| Compound | Symmetry | System | Functional | Remark | Result | expt. |
|---|---|---|---|---|---|---|
| intermetallic Ta10Nb | No. 12 | - | DFT (r2SCAN) | - | average DOS within approximately ±0.4 eV of the Fermi level 1.276 states/eV per atom | - |
| YSc2Hf3N6 (yttrium scandium hafnium nitride) | No. 12 | (010) surface, 14.4 Å thick | DFT (PBEsol) | - | electron work function 2.79 eV | - |
| In2VO5 (indium vanadium oxide) | No. 63 | (001) surface, 15.4 Å thick | hybrid DFT (HSE06) | - | ionization potential 6.82 eV | - |
| HgCd3S2Se2 | No. 8 | - | WC | - | theoretical E_g 0.16 eV | - |
| ZrI2Cl | No. 40 | substitutional Hf impurity at the Zr site (Hf_{Zr}), 1 of 8 replaced | optB86b-vdW | doubtful: it includes the strain energy of another functional's geometry | energy of substitution 0.31 eV | - |
| Hf5C4N (100) surface | No. 87 | 10.9 Å thick | HSE03 | doubtful: it includes the strain energy of another functional's geometry | surface energy γ 2.43 J/m2 | - |
| Zn3In2Ge3N8 | Cmm2 | neutral In vacancy (site 2 of 2), 32-atom cell, from the pure elements | DFT (r2SCAN) | - | formation enthalpy 4.10 eV | - |
| Ag2GeSeTe2 | No. 8 | substitutional B impurity at the Ge site (B_{Ge}), 1 of 6 replaced | hybrid DFT (HSE06) | - | energy of substitution 1.48 eV | - |
| intermetallic SrPd2Al | No. 59 | - | DFT (r2SCAN) | - | V/N 22.2 Å3/atom | - |
| ε-InSe | P-6m2 | Cl substituting for Se (site 1 of 2), 1 in 16 | hybrid DFT (HSE06) | doubtful | theoretical widest DOS gap near the Fermi level E_F 0.862 eV; cell spin magnetic moment 0.000 Bohr magnetons; largest atomic spin magnetic moment 0.000 Bohr magnetons | undoped InSe (P-6m2): band gap = 1.31 eV (4 K, near-band-edge photoluminescence peak) |
| intermetallic Ba2GaBi5 | No. 107 | substitutional Sb impurity at the Bi site (Sb_{Bi}) (12-fold site), 1 of 20 replaced | PET-OMat-S (machine-learned potential) | - | energy of substitution -0.03 eV | - |
| CdZn3Sn2O8 | R-3m | neutral O vacancy (next to 1 Sn and 3 Zn), 28-atom cell | hybrid DFT (HSE06) | - | theoretical widest DOS gap near the Fermi level E_F 1.290 eV; theoretical energy gap between occupied and unoccupied states 1.290 eV | - |
| dimagnesium silicate | No. 227 | substitutional Co impurity at the Si site (Co_{Si}), 1 of 8 replaced | r2SCAN+rVV10 | - | energy of substitution 6.69 eV | - |
| intermetallic Mg5Ga4Al4 (100) surface | No. 87 | 7.7 Å thick | DFT (r2SCAN) | - | mean NN distance 2.666 Å; extent of the slab's atomic coordinates along the surface normal 6.128 Å; shortest interatomic distance 2.563 Å | - |
| intermetallic Ni6Zn8Ga | No. 148 | - | r2SCAN+rVV10 | - | V/N 13.3 Å3/atom | - |
| Rb2MgCdF6 | Fm-3m | neutral Rb vacancy, 30-atom cell | DFT (r2SCAN) | - | average displacement of first-nearest-neighbor atoms away from the defect site 0.071 Å; largest atomic shift in the host crystal 0.110 Å | - |